AgClK2 [Cmcm, no. 63] / DFT (r2SCAN) / GH: 7.75 GPa / VRH-averaged elastic modulus E: 19.77 GPa / VRH Poisson's ratio: 0.276 / longitudinal sound velocity vl (polycrystalline): 3.035 km/s / transverse wave speed cT in a polycrystalline solid: 1.689 km/s / ΘD (elastic): 173.1 K
Ca2Pd2Zn [Immm, no. 71], +1.8% shear strain between [010] and [100] / hybrid DFT (HSE06) / DOS within ~0.2 eV of EF: 0.323 states/eV per atom / total energy per atom referenced to zero strain: 0.816 meV per atom / tangential stress: 0.666 GPa
CGeSi8 [R3m, no. 160] / PET-OMAD-S (machine-learned potential) / V/N: 18.2 Å3/atom
AlAuS2 [R3m, no. 160] / vdW-DF-C09 (remark: doubtful: it includes the strain energy of another functional's geometry) / formation energy from the elements: -0.70 eV per atom
C18H16Cl2N4O2Te2 [P-1, no. 2] / HSE06+D3 / conduction-band effective mass: 1.93 m0
Bi2GeO5 [Cmc2_1, no. 36], -2.4% uniaxial strain along [010] / GAM / computed band gap: 2.75 eV [lab value: Bi2GeO5 (orthorhombic, Cmc21): optical gap = 3.35 eV (powder, nanostructure, from absorption edge near 370 nm, nanosheet microflowers, UV-vis diffuse reflectance)]
Ni3Pb4Pt2 [P3m1, no. 156], at 6 GPa / hybrid DFT (HSE06) / computed band gap: 0.00 eV
LiZr2Mo [P4/mmm] / PET-OMat-S (machine-learned potential) / formation energy from the elements: 0.09 eV per atom
CMn2Sn2Zr2 [I4/mmm, no. 139] / HSEsol / DOS within ~0.2 eV of EF: 0.337 states/eV per atom / spin polarization around the Fermi energy: -43.67 % / maximum local spin moment: 3.483 μ_B
AlInO3 [R3c, no. 161], -2% biaxial strain in the (10-10) plane / MACE-MPA-0+D3(BJ) (machine-learned potential) / V/N: 10.1 Å3/atom
Co5Fe2MnPt2 [P4/mmm, no. 123] / BEEF-vdW / computed band gap: 0.00 eV
RbYbBr3 [Pm-3m] / DFT (r2SCAN) / VRH Poisson's ratio: 0.272 / longitudinal sound velocity vl (polycrystalline): 3.065 km/s / transverse wave speed cT in a polycrystalline solid: 1.715 km/s / ΘD (elastic): 173.2 K
LaCuOTe [P4/nmm] / DD-r2SCANH / computed band gap: 2.37 eV [lab value: band gap = 2.4 eV (powder, optical measurement)]
BiO6Pb2Ta [P4/mmm, no. 123] / DFT (r2SCAN) / formation energy from the elements: -1.66 eV per atom
Ag5Y [C2/m, no. 12] / DFT (r2SCAN) / bulk elastic modulus: 80 GPa
CsI6MnSc [P312, no. 149], -3% biaxial strain in the (0001) plane / DFT (PBEsol) / lattice strain perpendicular to the (0001) planes: 3.331 %
MnSn2 [P4/mmm] / DFT (PBEsol) (remark: not the ground state) / longitudinal sound velocity vl (polycrystalline): 3.537 km/s / transverse wave speed cT in a polycrystalline solid: 1.817 km/s / ΘD (elastic): 217.6 K
AuCu2Al [F-43m] / r2SCAN+rVV10 (remark: doubtful: it includes the strain energy of another functional's geometry) / total-energy difference E − E_P4/mmm: 6.07 meV per atom
Al5As4Sb [I-4], +0.75% uniaxial strain along [001] / DFT (r2SCAN) / conduction-band effective mass: 0.32 m0
C2H8N2 [P2_1/c, no. 14] / HSE06+D3 / computed band gap: 5.78 eV
BClBrI [P21/m] / MGGAC (remark: doubtful) / hole eff. mass (directional harmonic avg.): 3.757 m0
Co9FePt2 [P3m1, no. 156], +1% biaxial strain in the (11-20) plane / DFT (r2SCAN) / DOS within ~0.4 eV of EF: 0.758 states/eV per atom / spin polarization around the Fermi energy: -65.60 % / maximum local spin moment: 3.066 μ_B
CaCl6CsSb [P312, no. 149] / B3PW91 / computed minimum direct band gap: 4.892 eV
NiCr2SnO6 [R3] / PBEsol+DMFT / largest long-lived d-shell local moment in the paramagnetic state: 2.932 μ_B / largest instantaneous d-shell magnetic moment: 3.066 μ_B